Calculated properties

InGaB2P2Sb2 (P3m1), 1 + 1 superlattice by DFT (LDA) => volume 19.8 Å³/atom
ZrCl4 (P2/c) by PBE+D3(BJ) => lattice constant a 6.326 Å, lattice constant b 7.407 Å, lattice constant c 6.208 Å, density 2.808 g/cm³, mean distance to the nearest neighbour 2.395 Å, β of the conventional cell 108.7 ° [experiment: a = 6.361, b = 7.407, c = 6.256 Å (X-ray diffraction, on the paper's own axes), density 2.8 g/cm³ (monoclinic)]